PBEsol predicts that Cs₂AgSbCl₆ double perovskite (+2% biaxial strain in the (110) plane) has a volume of 30.1 Å³ per atom. Experimentally, unstrained Cs2AgSbCl6 (Fm-3m) has a volume of 30.32 Å³/atom (213 K, diffraction). MACE-MPA-0 (machine-learned potential) gives monoclinic Ru₂PtCoSi₄ (space group Pm) a volume of 13.7 Å³ per atom. PBE+D3(BJ) predicts that monoclinic Hf₂SSe₂Te (space group Cm) (-1.2% uniaxial strain along [001]) has a volume of 24.9 Å³ per atom. r²SCAN predicts that trigonal HgZnSe₂ (space group P3m1) has a volume of 26.0 Å³ per atom. WC predicts that trigonal TiZrMo₄N₆ (space group P3m1) has a volume of 10.2 Å³ per atom. PET-OMat-S (machine-learned potential) predicts that cubic MgMnSc₄Se₈ (space group F4̄3m) has a volume of 25.1 Å³ per atom. PBEsol predicts that tetragonal HfO₂ (space group P4₂/nmc) (-1% uniaxial strain along [001]) has a volume of 10.8 Å³ per atom. As measured, unstrained HfO2 (P21/c) has a volume of 11.53 Å³/atom (diffraction). PBEsol predicts that cubic MgPbO₃ (space group Pm3̄m) has a volume of 14.5 Å³ per atom. SevenNet-0 (machine-learned potential) predicts that Cr3Si (space group Pm-3n) (at 4 GPa) has a volume of 11.3 Å³ per atom. When Cr3Si (Pm-3n) at ambient pressure is measured, the volume is 11.81 Å³/atom (diffraction). SevenNet-l3i5+D3(BJ) (machine-learned potential) predicts that orthorhombic GeSi₃O₈ (space group Cmmm) has a volume of 8.2 Å³ per atom. PET-OMat-S (machine-learned potential) predicts that Al4As3 (space group R-3m) has a volume of 19.2 Å³ per atom. MACE-MPA-0 (machine-learned potential) gives rock-salt TlI a volume of 45.5 Å³ per atom. Experiment gives TlI (Pm-3m) a volume of 36.99 Å³/atom (diffraction). PBEsol predicts that trigonal GaAlNAs (space group P3m1) (-0.8% biaxial strain in the (0001) plane) has a volume of 16.3 Å³ per atom. PBEsol gives monoclinic Au₃Ag₃Sn₂ (space group Pm) a volume of 18.8 Å³ per atom. PBEsol gives GaAl3N4 (space group Pm) a volume of 10.7 Å³ per atom. PBE gives trigonal Zr₅NbN₆ (space group P3̄m1) a volume of 11.9 Å³ per atom.